| crystal | symmetry | case | method | remark | result | experiment |
|---|---|---|---|---|---|---|
| Ge8 Si5 Sn3 | R3m | point defect Sb_Ge (site 5 of 8), site fraction 1/24 | r2SCAN | - | a-axis lattice constant 4.097 Å; cell parameter along the c axis 80.19 Å; average of the 4 shortest interatomic distances from the doping site 2.699 Å; change in cell volume per atom 1.304 % | - |
| BaMgSi (barium magnesium silicide) | Pnma | (010) face, film thickness 7.1 Å | r2SCAN | - | ionization potential 3.05 eV | - |
| Nb₃MoAl₂C₂ (niobium molybdenum aluminum carbide) | P3m1 | (112̄0) face, film thickness 6.1 Å | HSE06 | - | calculated energy gap 0.00 eV | - |
| HfTiNi₂ intermetallic | R3̄m | (112̄0) face, film thickness 4.1 Å | r2SCAN+rVV10 | - | D(E) averaged from about 0.2 eV below to about 0.2 eV above EF 1.024 states/eV per atom | - |
| Ti₂RhPtGa₂ intermetallic | P6̄m2 | - | PBEsol | - | heat of formation -0.81 eV/atom | - |
| As1 Cl1 Se1 | P2₁/m | - | MGGAC | - | harmonic mean of the directional hole effective masses 1.142 m0 | - |
| CaYAgCu intermetallic | F4̄3m | - | optB86b-vdW | - | D(E) averaged from about 0.4 eV below to about 0.4 eV above EF 0.716 states/eV per atom | - |
| SrRuAgP (strontium ruthenium silver phosphide) | P4/nmm | - | r2SCAN | - | D(E) averaged from about 0.2 eV below to about 0.2 eV above EF 0.442 states/eV per atom | - |
| Co₂NiAg intermetallic | I4/mmm | point defect Pb_Ag, site fraction 1/9 | PET-OMat-S (machine-learned potential) | - | substitution energy 0.41 eV | - |
| CdGa₄Bi₄S (cadmium gallium bismuth sulfide) | R3m | (010) face, film thickness 4.4 Å | PBEsol | - | γ_surf 0.31 J m⁻² | - |
| La5PdCu2 | Fmmm | Au substituting for Pd, 1 in 4 | HSE06 | - | substitution energy 0.11 eV | - |
| Sc₂O₃ (scandia) | R3̄c | - | revTPSS | - | V/N 11.9 Å3/atom | Sc2O3 (Ia-3): volume = 11.89 Å³/atom (296 K, diffraction) |
| Ca₂PtAu intermetallic | P4/mmm | (110) face, film thickness 5.0 Å | r2SCAN | - | γ_surf 0.73 J m⁻² | - |
| CuAu-ordered copper indium sulfide | - | point defect Cr_In, site fraction 1/8 | r2SCAN | - | substitution energy 0.41 eV | - |
| Pt₂Pd₃Cu intermetallic | P4/mmm | - | r2SCAN | - | D(E) averaged from about 0.4 eV below to about 0.4 eV above EF 1.268 states/eV per atom | - |
| CsPdBr3 | C2/m | (010) surface, 10.7 Å film | HSE06 | - | E_vac − E_CBM 4.26 eV | - |
| Ga₂SnBi₂ intermetallic | I4/mmm | (101) face, film thickness 7.5 Å | PBEsol | doubtful | D(E) averaged from about 0.2 eV below to about 0.2 eV above EF 0.462 states/eV per atom | - |
| Hf₃ZrO (hafnium zirconium oxide) | Pm3̄m | point defect S_O, site fraction 1/8 | OFR2 | doubtful: it includes the strain energy of another functional's geometry | substitution energy 3.16 eV | - |
| CaRuRhAs₂ (calcium ruthenium rhodium arsenide) | I4̄m2 | (100) face, film thickness 4.1 Å | PBEsol | - | electron work function 4.57 eV | - |
| LaIr₂Al₂ intermetallic | - | (100) surface slab, thickness t ≈ 8 Å (ordered-cell indices), In substitution at the outermost Al sites | WC | - | D(E) averaged from about 0.2 eV below to about 0.2 eV above EF 0.477 states/eV per atom | - |
| Ba₂Si (dibarium silicide) | Pnma | (001) face, film thickness 14.9 Å | PBEsol | - | ionization potential 2.07 eV | - |
| IrN2 | P21/c | Al substituting for N (site 1 of 2), 1 in 24 | PBEsol | - | substitution energy 2.94 eV | - |
| AuCu | I41/amd | (001) surface, 12.0 Å film | vdW-DF3-opt2 | doubtful | D(E) averaged from about 0.2 eV below to about 0.2 eV above EF 0.361 states/eV per atom | - |
| Sc₄Ru₃Co intermetallic | I4/mmm | neutral point defect Va_Sc, 32-site supercell, all Δμ = 0 relative to the elemental phases | HSE06 | doubtful: it includes the strain energy of another functional's geometry | ΔEf 5.63 eV | - |
| BeZn2Hg2Te5 | Pm | - | LC-ωPBE | - | median optical excitation energy 9.695 eV | - |
| FeNiZn₂ intermetallic | P4mm | point defect Mn_Fe, site fraction 1/8 | r2SCAN+rVV10 | - | D(E) averaged from about 0.4 eV below to about 0.4 eV above EF 0.457 states/eV per atom; degree of spin polarisation around EF -36.33 %; net spin magnetisation per cell 27.12 Bohr magnetons; maximum site-projected spin moment 3.672 Bohr magnetons | - |
| Ba1 Co1 O8 S2 | C2/m | - | TM | - | spectral reflectance at 589 nm 7.622 %; refractive index at 589 nm 1.763; extinction coefficient at 589 nm 0.005; refractive index at 193 nm 2.104; extinction coefficient at 193 nm 0.196 | - |
| CrB-type ScGa | - | - | HSE06 | doubtful: it includes the strain energy of another functional's geometry | heat of formation -0.68 eV/atom | - |
| BaMgZn2Ga2 | P-3m1 | (11-20) surface, 4.4 Å film | r2SCAN | - | average distance from each atom to its closest neighbor 2.781 Å; film thickness t from the outermost nuclear positions 2.598 Å; shortest interatomic distance d_min 2.547 Å | - |
| MgIn2GeO6 | R3 | N substituting for O (site 2 of 2), 1 in 24 | HSE06 | - | calculated widest band gap in the vicinity of the Fermi level 2.532 eV; calculated occupied-unoccupied gap 2.532 eV; net spin magnetisation per cell 1 Bohr magnetons; maximum site-projected spin moment 0.682 Bohr magnetons | - |
| La4Zn2O | I4/mmm | (001) surface, 14.6 Å film | PBEsol | - | γ_surf 0.72 J m⁻² | - |
| MnCo₅Ga₆ intermetallic | Immm | (001) face, film thickness 12.0 Å | r2SCAN+rVV10 | - | calculated energy gap 0.00 eV | - |